DFT results

| crystal | space group | system | functional | remark | result | measured |
|---|---|---|---|---|---|---|
| orthorhombic magnesium ferrite | Imma | - | r²SCAN+U | - | ρ$_{calc}$ 4.52 g/cc; decomposition energy (negative if stable) -20 meV/atom | MgFe2O4 (spinel, Fd-3m): density = 4.547 g/cm³ (X-ray) |
| CaPd3Ge2 | C2/m | - | DFT (r2SCAN) | - | ρ$_{calc}$ 7.87 g/cc; decomposition energy (negative if stable) 7 meV/atom; E$_{coh}$ 4.40 eV atom⁻¹; N(E$_F$) 0.42 per eV per atom | - |
| CsCl-type CaPd | Pm-3m | - | DFT (r2SCAN) | - | K$_0$ 61 GPa | - |
| orthorhombic MoAs$_2$O$_6$(1 0 0) surface | Fmm2 | - | HSE06, as a correction to r²SCAN+rVV10 | - | IP_HSE06 7.72 eV; hybrid-functional (HSE06) electron affinity at the most stable facet 4.73 eV | - |
| orthorhombic YbLaSe$_3$ | Cmcm | - | r²SCAN+rVV10 | - | atomic volume 27 Å³/atom | volume = 26.41 Å³/atom (diffraction) |
| hexagonal Ga$_4$LaSr | P6/mmm | B interstitial ($\mathrm{B_{i}}$) | DFT (r2SCAN) | - | E$_{bind}$ (single B interstitial) -1.78 eV; ΔV on adding one B atom 4.7 Å^3; Δμ$_{tot}$ of the cell upon incorporation of a single B atom 0.00 Bohr magnetons | - |
| tetragonal holmium digermanate | - | - | hybrid DFT (HSE06) | 4f levels left out | calculated smallest valence-to-conduction band separation at the same k-point 5.77 eV | - |
| tetragonal GaInHgS$_4$ | I$\bar{4}$ | - | DFT (r2SCAN) | - | net magnetization 0.0 Bohr magnetons per atom | - |
| tetragonal ordered Cd$_{0.5}$Zn$_{0.5}$Te | I$\bar{4}$2d | neutral Te vacancy ($\mathrm{V_{Te}}$), Te-rich | r²SCANh | - | defect formation enthalpy ΔH$_f$ 3.0 eV | - |
| PdNb2O6 | C2/c | - | r²SCAN+U+rVV10 | - | ρ$_{calc}$ 4.92 g/cc; decomposition energy (negative if stable) 209 meV/atom | - |
| Hf2ZrN4 | Cmcm | - | hybrid DFT (HSE06) | - | wavenumber of the most intense infrared band (HSE06) 281 cm-1; integrated molar absorption coefficient of the strongest IR line at the HSE06 level 6662 km/mol per formula unit; volume-normalized sum of all IR mode intensities calculated with HSE06 197.78 km/mol per Å³; strongest IR line intensity normalized to the sum of all IR intensities, calculated with HSE06 40 %; maximum phonon frequency ω$_{max}$ at Γ (HSE06, no NAC) 728 cm-1 | - |
| tetragonal Ir$_2$HfCa | P4/mmm | - | DFT (PBEsol) | - | atomic volume 18 Å³/atom | - |